{"compound": "Ga4S3Te3", "space_group": "Immm", "method": "r2SCAN+rVV10", "average DOS within approximately ±0.2 eV of the Fermi level [states/eV per atom]": 0.392}
{"compound": "WVS2Se2", "space_group": "P3m1, No. 156", "system": "+3% biaxial strain in the (0001) plane", "method": "PBE+D3(BJ)", "average DOS within approximately ±0.2 eV of the Fermi level [states/eV per atom]": 0.304, "DOS spin polarization near E_F [%]": -54.24, "highest spin magnetic moment among all atomic sites [Bohr magnetons]": 0.762, "E_strain [meV/atom]": 22.66, "mean in-plane stress σ_∥ (positive = tensile) [GPa]": 6.396}
{"compound": "AgBiPI", "space_group": "Pm, No. 6", "system": "at 1.5 GPa", "method": "GGA-PBE", "remark": "doubtful", "average DOS within approximately ±0.2 eV of the Fermi level [states/eV per atom]": 0.257}
{"compound": "ordered Hf0.6Zr0.4C", "space_group": "R-3m, No. 166", "system": "+1.8% shear strain between [0001] and [1-100]", "method": "GGA-PBEsol", "average DOS within approximately ±0.2 eV of the Fermi level [states/eV per atom]": 0.146, "E_strain [meV/atom]": 2.437, "shear stress τ [GPa]": 3.530}
{"compound": "PtPdSe4", "space_group": "P2/m, No. 10", "method": "GGA-PBE", "average DOS within approximately ±0.2 eV of the Fermi level [states/eV per atom]": 0.348}
{"compound": "Cu6ZnBi", "space_group": "Pmm2", "system": "+1% biaxial strain in the (010) plane", "method": "GGA-PBE", "average DOS within approximately ±0.2 eV of the Fermi level [states/eV per atom]": 0.295, "E_strain [meV/atom]": 0.514, "mean in-plane stress σ_∥ (positive = tensile) [GPa]": 0.776}
{"compound": "perovskite-type YRh3B", "space_group": "Pm-3m", "system": "+4.5% biaxial strain in the (110) plane, other dimensions held", "method": "GGA-PBE", "average DOS within approximately ±0.2 eV of the Fermi level [states/eV per atom]": 0.815, "E_strain [meV/atom]": 69.35, "mean in-plane stress σ_∥ (positive = tensile) [GPa]": 14.71}
{"compound": "Li2PtC2", "space_group": "P-3m1, No. 164", "method": "GGA-PBEsol", "remark": "doubtful", "average DOS within approximately ±0.2 eV of the Fermi level [states/eV per atom]": 0.023}
{"compound": "RuRh", "space_group": "R-3m, No. 166", "system": "-1.5% biaxial strain in the (11-20) plane", "method": "GGA-PBE", "remark": "doubtful: the average over energy may be far from the value at the Fermi level itself, and can even change the other way", "average DOS within approximately ±0.2 eV of the Fermi level [states/eV per atom]": 1.047}
{"compound": "zinc-blende TcN", "method": "vdW-DF2", "average DOS within approximately ±0.2 eV of the Fermi level [states/eV per atom]": 0.645, "Fermi velocity averaged over the Fermi surface [10⁵ m/s]": 1.953, "total energy with respect to the NiAs structure type [meV/atom]": -171.5}
{"compound": "WTiC", "space_group": "R3m, No. 160", "method": "WC", "average DOS within approximately ±0.2 eV of the Fermi level [states/eV per atom]": 0.691, "Fermi velocity averaged over the Fermi surface [10⁵ m/s]": 2.683}
{"compound": "K2LiMnF6", "space_group": "Fm-3m, No. 225", "method": "GGA-PBEsol", "average DOS within approximately ±0.2 eV of the Fermi level [states/eV per atom]": 0.439, "DOS spin polarization near E_F [%]": 100, "highest spin magnetic moment among all atomic sites [Bohr magnetons]": 3.252}
{"compound": "fluorite-type CoSi2", "space_group": "Fm-3m", "system": "+2% biaxial strain in the (001) plane", "method": "DFT-LDA", "average DOS within approximately ±0.2 eV of the Fermi level [states/eV per atom]": 0.339, "Fermi velocity averaged over the Fermi surface [10⁵ m/s]": 7.479, "E_strain [meV/atom]": 7.828, "mean in-plane stress σ_∥ (positive = tensile) [GPa]": 4.974}
{"compound": "ZnGeN2", "space_group": "P-6m2, No. 187", "method": "PBE+D3", "average DOS within approximately ±0.2 eV of the Fermi level [states/eV per atom]": 0.358, "Fermi velocity averaged over the Fermi surface [10⁵ m/s]": 3.272}
{"compound": "Zn", "space_group": "R-3m, No. 166", "method": "GGA-PBE", "average DOS within approximately ±0.2 eV of the Fermi level [states/eV per atom]": 0.285}
{"compound": "Pd4ZnPb", "space_group": "P-6m2, No. 187", "method": "optB88-vdW", "average DOS within approximately ±0.2 eV of the Fermi level [states/eV per atom]": 0.393}
{"compound": "TiNbAlC", "space_group": "P-3m1, No. 164", "system": "+1.2% uniaxial strain along [0001]", "method": "r²SCAN", "average DOS within approximately ±0.2 eV of the Fermi level [states/eV per atom]": 0.286, "E_strain [meV/atom]": 1.591, "uniaxial stress σ (positive in tension) [GPa]": 3.161}
{"compound": "AlB2-type CrB2", "space_group": "P6/mmm", "method": "GGA-PBEsol", "average DOS within approximately ±0.2 eV of the Fermi level [states/eV per atom]": 0.854, "Fermi velocity averaged over the Fermi surface [10⁵ m/s]": 2.710, "DOS spin polarization near E_F [%]": 56.22, "highest spin magnetic moment among all atomic sites [Bohr magnetons]": 0.559, "direction-averaged Drude plasma frequency [eV]": 5.696, "intraband plasma energy for polarisation parallel to the basal plane [eV]": 5.242, "experimental value": "ordered moment 0.5 μB (for Cr, in a cycloidal order, by neutron scattering, on a very thin sample)"}
{"compound": "Sr2TiNbO6", "space_group": "P4/mmm", "system": "+0.8% uniaxial strain along [110]", "method": "GGA-PBEsol", "average DOS within approximately ±0.2 eV of the Fermi level [states/eV per atom]": 0.191, "E_strain [meV/atom]": 0.534, "uniaxial stress σ (positive in tension) [GPa]": 1.929}
{"compound": "Pt2ZnSn", "space_group": "F-43m, No. 216", "system": "at 16 GPa", "method": "GGA-PBEsol", "average DOS within approximately ±0.2 eV of the Fermi level [states/eV per atom]": 0.419, "Fermi velocity averaged over the Fermi surface [10⁵ m/s]": 7.995}
{"compound": "CsCl-type RuAl", "method": "r²SCAN", "average DOS within approximately ±0.2 eV of the Fermi level [states/eV per atom]": 0.757, "Fermi velocity averaged over the Fermi surface [10⁵ m/s]": 5.815, "melting temperature T_m [K]": 2635, "experimental value": "melting point 2306 K"}
{"compound": "NbWSi", "space_group": "P-62m, No. 189", "method": "GGA-PBEsol", "remark": "doubtful", "average DOS within approximately ±0.2 eV of the Fermi level [states/eV per atom]": 0.361}
{"compound": "CeB3C3", "space_group": "R3m, No. 160", "system": "+1.5% biaxial strain in the (0001) plane", "method": "GGA-PBEsol", "remark": "doubtful", "average DOS within approximately ±0.2 eV of the Fermi level [states/eV per atom]": 0.585}
{"compound": "FeCoNi", "space_group": "P3m1, No. 156", "system": "+1.5% uniaxial strain along [0001]", "method": "GGA-PBE", "average DOS within approximately ±0.2 eV of the Fermi level [states/eV per atom]": 1.169, "Fermi velocity averaged over the Fermi surface [10⁵ m/s]": 2.556, "DOS spin polarization near E_F [%]": -69.85, "highest spin magnetic moment among all atomic sites [Bohr magnetons]": 2.495}